Simulation summary

vanadium copper carbide (V2CuC) [R-3m, No. 166] | PET-OMat-S (machine-learned potential) (remark: without LO-TO splitting) | highest-frequency Γ mode without LO–TO splitting: 715 1/cm
AlKSiO4 [I-4, No. 82] | PBEsol | lowest zone-center optical phonon frequency (negative if imaginary): 83.25 1/cm | one-third of the trace of the high-frequency dielectric tensor: 2.381 | orientationally averaged refractive index in the long-wavelength limit: 1.543 | signed birefringence (n_ε − n_ω): -0.004; vs experimental value: AlKSiO4 (kaliophilite): size of the birefringence 0.005 (single crystal, at 589 nm); AlKSiO4 (kalsilite, P63): refractive index 1.542 (at 589 nm)
TiSi5C6 [P3m1, No. 156] | r2SCAN+D3(BJ)-ATM | electron effective mass: 1.20 m0
gamma-TeO2 [P212121, No. 19] | LDA (remark: doubtful: it relaxed to a cell whose proportions differ from the given one's by over 8%) | calculated direct gap E_g,dir: 2.991 eV; vs experimental value: TeO2 (alpha-TeO2 (paratellurite), P41212): smallest direct gap 3.79 eV (powder, diffuse reflectance spectroscopy)
HfPd2Al [P63/mmc] | PBEsol | mass per unit volume: 10.52 g cm⁻³ | average nearest-neighbor distance ⟨d_NN⟩: 2.623 Å | lattice parameter a: 4.249 Å | cell length c: 8.444 Å | shortest distance between palladium and a neighbouring atom: 2.559 Å
calcium lead oxide (Ca4PbO5) [I4, No. 79], lattice parameters set to Sr4PbO5 values | TM | calculated direct gap E_g,dir: 2.787 eV
lithium rhenium chloride (Li2ReCl6) [R-3, No. 148] | r2SCAN+D3(BJ) | net spin moment: 0.3 μB per atom
ilmenite-type MgSnO3 [R-3] | MACE-MPA-0 (machine-learned potential) | formation energy from the elements: -2.2 eV per atom
zirconium titanium carbide (Zr3TiC) [Pm-3m, No. 221] | PBEsol | lowest zone-center optical phonon frequency (negative if imaginary): 147.9 1/cm
zirconium titanium platinum silicide (ZrTiPt2Si2) [P-4m2, No. 115] | PBEsol+DMFT | maximum dynamically screened moment of a d shell in the paramagnetic state: 0.017 Bohr magnetons | instantaneous d-shell moment (maximum over sites): 1.565 Bohr magnetons
RbBa2TaO5 [Immm] | SevenNet-l3i5+D3(BJ) (machine-learned potential) | shear modulus (VRH average): 35.54 GPa | Hill-averaged Young's modulus: 93.36 GPa | polycrystalline Poisson's ratio ν (Hill average): 0.314 | polycrystalline longitudinal elastic wave velocity v_l: 4.537 km s⁻¹ | polycrystalline transverse sound velocity: 2.365 km s⁻¹ | Debye temperature derived from elastic moduli: 300.4 K
TaCu2Al intermetallic [Cmmm, No. 65] | r²SCAN | lattice parameter a: 4.046 Å | unit-cell parameter b: 4.055 Å | cell length c: 6.701 Å | mass per unit volume: 10.12 g cm⁻³ | average nearest-neighbor distance ⟨d_NN⟩: 2.574 Å | Ta–neighbour distance averaged over the 12 closest atoms: 2.785 Å